PBE+D3(BJ) predicts that HfS2 (space group P63mc, hexagonal) has a volume of 21.8 Å3/atom.
SevenNet-0 (machine-learned potential) predicts that ZnNa2Ge (space group Cmcm, orthorhombic) has a volume of 23.9 Å3/atom. As measured, it has a volume of 23.45 Å³/atom (167 K, diffraction).
DFT-PBE predicts that Cd8Co4Ca3 (space group I4/mmm, tetragonal) has a volume of 20.2 Å3/atom.
PET-MAD-S 1.6 (machine-learned potential) predicts that In4YN5 (space group I4/m, tetragonal) (-0.75% (001) biaxial strain) has a volume of 12.9 Å3/atom.